When the (110) surface of Mg4La5Al (P4/mmm) (10.9 Å film) is calculated with HSE12s, the E$_{vac}$ − E$_{F}$ is 3.11 eV.

We ran r2SCAN meta-GGA on the (010) surface plane of Zr$_{2}$Pt$_{2}$Ga (C2/c, monoclinic) (8.4 Å thick film) and found that its surface energy per unit area is 1.82 J/m².

We ran LDA+U on substitutional O on the F site in SrMnF$_{6}$ (R-3m, rhombohedral) (1 in every 24 substituted) (remark: doubtful) and found that its net spin magnetic moment per cell is 11 Bohr magnetons and its largest local magnetic moment (spin contribution) is 2.802 Bohr magnetons.

We ran HSE06 hybrid DFT on Ru$_{5}$Rh (P-6m2, hexagonal) and found that its density of states N(E) averaged over approximately E$_{F}$ ± 0.2 eV is 0.725 states/eV per atom.

We ran HSE06 hybrid DFT on a neutral B interstitial in Mg$_{3}$BN$_{3}$ (P4/mmm, tetragonal) (cell size N$_{atoms}$ = 56) (remark: doubtful) and found that its computed largest gap near E$_{F}$ is 1.004 eV.

When a neutral missing Ba atom (site 2 of 3) in Ba$_{3}$LaS$_{4}$ (P2/c, monoclinic) (cell size N$_{atoms}$ = 32) is calculated with r2SCAN+SOC, the density of states N(E) averaged over approximately E$_{F}$ ± 0.4 eV is 0.240 states/eV per atom.

We ran PET-OMat-S (machine-learned potential) on W$_{2}$Mo$_{4}$C$_{5}$Si (P3m1, trigonal) and found that its compression modulus is 315 GPa.

When substitutional Sn on the Te site in 1T-PtTe$_{2}$ (1 in every 18 substituted) is calculated with SCAN+rVV10, the density of states N(E) averaged over approximately E$_{F}$ ± 0.4 eV is 0.342 states/eV per atom.

We ran TM on substitutional Bi on the Sn site in Hf$_{6}$MnSn$_{2}$ (P-62m, hexagonal) (1 in every 6 substituted) and found that its density of states N(E) averaged over approximately E$_{F}$ ± 0.4 eV is 0.884 states/eV per atom.

When L12 Fe3Ga (Pm-3m) is calculated with OFR2, the density of states N(E) averaged over approximately E$_{F}$ ± 0.4 eV is 0.552 states/eV per atom, the spin polarisation of the electronic states near the Fermi level is -24.05 % and the largest local magnetic moment (spin contribution) is 2.395 Bohr magnetons. As measured, Fe3Ga (Fm-3m) has an ordered moment of 2.5 μB (for Fe).

We ran r2SCAN meta-GGA on the (110) surface of YGe3 (Cmcm) (11.8 Å film) and found that its density of states N(E) averaged over approximately E$_{F}$ ± 0.2 eV is 0.392 states/eV per atom.

When the (11-20) surface plane of Ba$_{2}$Pd$_{6}$GaAs (R-3m, rhombohedral) (9.9 Å thick film) is calculated with r2SCAN meta-GGA, the surface energy per unit area is 0.98 J/m².

When substitutional Cd on the Ca site in SrCaSi$_{4}$ (P-3m1, trigonal) (1 in every 4 substituted) is calculated with WC, the density of states N(E) averaged over approximately E$_{F}$ ± 0.4 eV is 0.239 states/eV per atom.

We ran DFT (PBEsol) on La$_{3}$NbO$_{7}$ (Cmcm, orthorhombic) and found that its ΔH$_{f}$ is -3.41 eV atom⁻¹.

We ran optB88-vdW on substitutional Tl on the Al site (7-fold site) in SrZn$_{2}$Al$_{5}$ (Immm, orthorhombic) (1 in every 20 substituted) and found that its density of states N(E) averaged over approximately E$_{F}$ ± 0.4 eV is 0.292 states/eV per atom.

When Fe$_{8}$S$_{4}$TeSe$_{3}$ (I4mm, tetragonal) is calculated with r2SCAN-L (remark: doubtful: it includes the strain energy of another functional's geometry), the ΔH$_{f}$ is -0.29 eV atom⁻¹.